First-principles data

DFT-PBEsol predicts that a B1 HfN(001) slab (4.5 Å thick layer) has a D(E) averaged from about 0.2 eV below to about 0.2 eV above EF of 0.472 states/eV per atom.
DFT-PBE gives Ge3Si11C2 in Cm a ΔHf of 0.23 eV per atom.
DFT-PBE predicts that Au in Fm-3m has a V/N of 17.9 Å^3/atom. In experiments on Au (Fm-3m), the volume is 16.88 Å³/atom (293 K, diffraction).
SevenNet-l3i5 (machine-learned potential) predicts that a neutral Te vacancy in Cd4Te3Se in R3m (under -3% of biaxial strain in the (111) plane, 32-atom cell, from the pure elements) has a formation energy E_f of 1.17 eV.
MACE-MPA-0+D3(BJ) (machine-learned potential) predicts that HfZrGeTiO8 in I-4 has an elastic modulus C44 of 53.29 GPa, a maximum zone-centre vibrational frequency of the computational cell of 722.7 cm-1, a Poisson's ratio (Voigt–Reuss–Hill average) of 0.335, a polycrystalline longitudinal sound velocity of 6.991 km s⁻¹, a shear sound speed (polycrystalline) of 3.482 km s⁻¹ and a θD from the mean sound velocity of 532.5 K.
DFT-PBEsol gives neutral interstitial Ge in monoclinic CsRbGe₂Br₆ in Pm, No. 6 (cell size N_atoms = 30) a greatest distance moved by any host atom of 1.392 Å.
DFT-PBE gives a tetragonal RuCoAl(100) slab in I4mm, No. 107 (7.1 Å thick layer) a vacuum work function of 4.22 eV.
HSE06@PBE predicts that rutile HfO₂ has a calculated band gap of 5.67 eV. Measurements on HfO2 (phase not stated) find a band gap of 5.6 eV (approximate, gate dielectric).
r2SCAN+SOC gives a Bi substitutional on Si in rhombohedral Ru₄GeSi₃ in R3, No. 146 (substituted fraction x = 1/12) (remark: doubtful: it includes the strain energy of another functional's geometry) an energy of substitution of 3.91 eV.
rSCAN gives a monoclinic Ga₂O₃(100) slab (12.1 Å thick layer) (remark: doubtful: it includes the strain energy of another functional's geometry) a γ_surf of 0.76 J/m2.
PET-OMat-S (machine-learned potential) gives an orthorhombic Zn₅S₃SeTe(100) slab in Imm2, No. 44 (3.9 Å thick layer) a γ_surf of 0.24 J/m2.
revPBE+D3(BJ) predicts that Sr2Ag2AsPb in P-6m2 (remark: doubtful: it includes the strain energy of another functional's geometry) has a ΔHf of -0.46 eV per atom.